First-principles data

SevenNet-0 (machine-learned potential) run on Mg5Cd3S8 [P-4], -0.5% uniaxial strain along [100] finished: E(ε) − E(0) = 0.059 meV/atom, uniaxial stress (+ tensile, − compressive) = -0.155 GPa
revPBE run on Hf1 O8 Ti1 W2 [Cmm2, No. 35] finished: computed Eg = 0.00 eV
DFT (r2SCAN) run on Cd2 Cu2 N1 [P4/mmm, No. 123], at a pressure of 1.5 GPa finished: mean density of states in a window of roughly ±0.2 eV centred on EF = 0.351 states/eV per atom
r²SCAN+D3(BJ) run on S4 Se2 Sn3 [Cm, No. 8] (remark: doubtful) finished: effective mass of electrons = 0.39 m0
PBE+D3(BJ) run on Al1 Sn1 [C2/m, No. 12] finished: computed Eg = 0.00 eV
WC run on In1 N3 Sc1 Y1 [I4mm, No. 107], ε_biax = +2% in the (100) plane, all other strains zero finished: hole effective mass (harmonic mean over directions) = 0.349 m0
PBE+D3(BJ) run on Br1 Mo1 P1 [P-6m2, No. 187], at a pressure of 3 GPa finished: mean atomic volume = 17.2 Å³/atom
PET-MAD-S 1.6 (machine-learned potential) run on ZrWSiN [R3m], at 15 GPa (remark: doubtful: it relaxed to a cell whose proportions differ from the given one's by over 8%) finished: mean atomic volume = 13.0 Å³/atom
hybrid DFT (HSE06) run on C1 Fe1 Ru1 Te1 [Pmn2_1, No. 31] (remark: not the ground state) finished: highest spin magnetic moment among all atomic sites = 2.520 Bohr magnetons
PET-OMat-S (machine-learned potential) run on TiSeTe, sheet finished: average in-plane Young's modulus of the sheet = 44.08 N/m
PBE0@PBE run on C1 O4 Si1 [C2, No. 5] finished: computed minimum direct band gap = 7.842 eV
PET-OMat-S (machine-learned potential) run on Au1 Mg1 Pb1 Y1 [F-43m, No. 216] (remark: without LO-TO splitting) finished: highest-frequency Γ mode without LO–TO splitting = 171 cm^-1
rSCAN run on Co1 Ga1 Hf1 [P-62m, No. 189], (10-10)-plane biaxial strain: -4.5% finished: computed Eg = 0.00 eV
DFT-PBEsol run on HfSnS2Se2, sheet, +0.8% biaxial strain in its plane finished: mean density of states in a window of roughly ±0.2 eV centred on EF = 0.131 states/eV per atom, E(ε) − E(0) = 1.041 meV/atom, mean normal membrane stress (tension positive) = 0.596 N/m
DFT (r2SCAN) run on Ga1 In5 N6 [P31m, No. 157] finished: compression modulus = 148 GPa
PBE+U run on Cr2 Nb2 O9 Pb1 [Cmc2_1, No. 36] finished: E_f = -2.48 eV per atom
DFT (LDA) run on CrB [Cmcm], +2% uniaxial strain along [010] finished: lowest optical phonon frequency at Γ (imaginary shown as negative) = 281.5 cm^-1
LAK run on spinel Mg2VO4, collinear AFM, moments changing sign from one (001) plane to the next finished: computed Eg = 0.00 eV
DFT-PBEsol run on Au1 Dy1 Ge1 [P6_3mc, No. 186] finished: magnetic moment per atom = 1.59 μ_B/atom
optB88-vdW run on Ge1 Si1 Sn1 [P3m1, No. 156], +2.4% axial strain in the [0001] direction finished: mean atomic volume = 27.3 Å³/atom
SevenNet-0+D3(BJ) (machine-learned potential) run on Cu1 O5 Se2 [C2/c, No. 15], (010)-plane biaxial strain: -1.5% (remark: not the ground state) finished: E(ε) − E(0) = 0.717 meV/atom, mean in-plane normal stress in the tension-positive convention = -0.581 GPa
PBE+D3(BJ) run on 1T-HfS2 finished: hole effective mass (harmonic mean over directions) = 0.641 m0
SevenNet-0 (machine-learned potential) run on Ge1 N2 O1 Si1 [Cm, No. 8] finished: mean atomic volume = 13.3 Å³/atom
PET-OMat-S (machine-learned potential) run on Nb1 Rh1 Ru5 Ta1 [Pmm2, No. 25] finished: mean atomic volume = 14.8 Å³/atom
DFT-PBEsol run on pyrite CoS2, at a pressure of 1.5 GPa finished: mean atomic volume = 13.0 Å³/atom [expt.: CoS2 (Pa-3) at ambient pressure: volume = 14.16 Å³/atom (295 K, diffraction)]
DFT-PBEsol run on C1 W1 [Cmcm, No. 63], under uniaxial strain of -3.6% in the [100] direction, other dimensions fixed finished: ⟨dNN⟩ = 2.090 angstrom, shortest C–neighbor distance in the first coordination shell = 2.090 angstrom, distance from carbon to the furthest atom in its first coordination sphere = 2.204 angstrom
PBE+D3(BJ) run on WMoS3Te [P3m1], +3% biaxial strain in the (0001) plane finished: strain along the (0001) plane normal = -1.220 %
DFT (LDA) run on Si2 Ti1 Zr1 [Pmc2_1, No. 26], +1% axial strain in the [100] direction finished: distance from zirconium to the furthest atom in its first coordination sphere = 2.833 angstrom, mean strain normal to the load axis = -0.284 %
PBE+SOC run on S1 Se1 Sn1, two-dimensional (2D) nanosheet, +6% in-plane biaxial strain (remark: doubtful) finished: electron affinity χ = 5.34 eV
DFT-PBEsol run on Br3 Cu2 [R-3c, No. 167] finished: computed Eg = 0.00 eV
DFT-PBE run on α-quartz SiO2 [P3221], -2.4% uniaxial strain along [0001] finished: static εr = 4.6 [expt.: unstrained SiO2 (quartz, P3121): static permittivity = 4.5 (at 1.8 GHz)]
SCAN run on As1 Cr1 P2 Ta1 W1 [Cm, No. 8], with the lattice vectors of TaWMoAsP2 finished: mean density of states in a window of roughly ±0.4 eV centred on EF = 0.516 states/eV per atom